Computed values

With DFT-PBEsol, we obtain for TaNbSe8I (I422, #97) a volume of 25.8 Å³ per atom.
With PET-OMAD-S (machine-learned potential), we obtain for Be9Mg2Ga (P-62m, #189) a volume of 10.9 Å³ per atom.
With PET-OMat-S (machine-learned potential), we obtain for HfAl (P-6m2) a volume of 19.6 Å³ per atom.
With DFT-PBE, we obtain for CdMgMoWO8 (P2, #3) a volume of 12.1 Å³ per atom.
Calculations on BaPbSr2Hf4O12 (P4/mmm) with SevenNet-l3i5+D3(BJ) (machine-learned potential) yield a volume of 14.2 Å³ per atom.
With EAM (force field), we obtain for WCoCuAl (P4mm, #99) (remark: doubtful: it relaxed to a cell whose proportions differ from the given one's by over 8%) a volume of 13.9 Å³ per atom.
With DFT-PBEsol, we obtain for Zn2CdSn3O6 (Cm, #8) a volume of 16.8 Å³ per atom.
Calculations on Nb3TiO8 (Cmmm, #65) with MACE-MPA-0 (machine-learned potential) yield a volume of 11.9 Å³ per atom.
Calculations on Ba3SrH6N2Se12 (P-6, #174) with DFT-PBE yield a volume of 24.4 Å³ per atom.
With MACE-MPA-0 (machine-learned potential), we obtain for SrCl2 (P-62m, #189) a volume of 26.3 Å³ per atom. Experiment gives SrCl2 (Fm-3m) a volume of 28.23 Å³/atom (diffraction).
Calculations on ilmenite-type ZnTiO3 (R-3) with SevenNet-0 (machine-learned potential) yield a volume of 10.7 Å³ per atom.
With DFT (LDA), we obtain for Zr2HfGeO8 (I-4) a volume of 10.5 Å³ per atom.
Calculations on NaGaTe2 (I4/mcm) with DFT-r2SCAN yield a volume of 29.0 Å³ per atom.
Calculations on InSb3Te6 (Cm, #8) with PBE+D3(BJ) yield a volume of 31.1 Å³ per atom.
With DFT-r2SCAN, we obtain for GeSiSO3 (P1, #1) a volume of 17.2 Å³ per atom.
Calculations on ScAlO3 (R3c, #161) with MACE-MPA-0 (machine-learned potential) yield a volume of 10.0 Å³ per atom. Experimentally, ScAlO3 (Pnma) has a volume of 9.30 Å³/atom (283 K, diffraction).